Simulation summary

* ordered ScHf0.5Ti0.5RuCo (space group #99), superlattice period 1 + 1: SevenNet-l3i5 (machine-learned potential) bulk elastic modulus 162 GPa
* Li2SiTe3 (space group #44): PET-OMAD-S+D3(BJ) (machine-learned potential) heat of formation -0.44 eV/atom
* SrY2S4 (space group P2/m): WC (remark: doubtful: it includes the strain energy of another functional's geometry) heat of formation -2.16 eV/atom
* YGe2 (space group I41/amd): DFT-r2SCAN mean atomic volume 21.6 Å³/atom
* BSe, sheet, two layers, turned 180°, Se over B: r2SCAN+D3(BJ) computed band gap Eg 2.51 eV
* V2Pd (space group #129): DFT-r2SCAN density ρ 8.324 g/cm³, average nearest-neighbor distance ⟨dNN⟩ 2.573 Å, a 2.982 Å, c 9.345 Å, average distance between V and its 14 nearest neighbours 2.762 Å
* cubic titanium disulfide: GFN1-xTB (tight binding) mean atomic volume 18.8 Å³/atom; vs expt.: TiS2 (C2/m): volume = 39.12 Å³/atom (diffraction)
* AgAuAl2 (space group #2), superlattice period 2 + 2: MACE-MPA-0 (machine-learned potential) G_VRH 31.71 GPa, VRH-averaged elastic modulus E 85.25 GPa, Voigt-Reuss-Hill Poisson ratio ν_VRH 0.344, longitudinal wave velocity of the polycrystalline aggregate 3.939 km s⁻¹, aggregate shear-wave velocity VS 1.919 km s⁻¹, θD from the mean sound velocity 248.2 K
* Mn2Cu5Ni5 (space group #25), superlattice period 1 + 1: DFT-r2SCAN (remark: not the ground state) magnetic moment 0.84 μB/atom
* ordered Hf0.25Zr0.25Ti0.5Ge2 (space group #25), superlattice period 2 + 2: DFT-PBEsol mean atomic volume 16.6 Å³/atom
* Cd2TeSSe4 (space group C2/m), 1 + 1 superlattice: revTPSS density of states within about 0.4 eV of the Fermi energy 0.170 states/eV per atom
* GdCuSi (space group #194): DFT-PBEsol density of states within about 0.4 eV of the Fermi energy 0.460 states/eV per atom, spin polarisation near the Fermi level 14.15 %, maximum site-projected spin moment 6.816 Bohr magnetons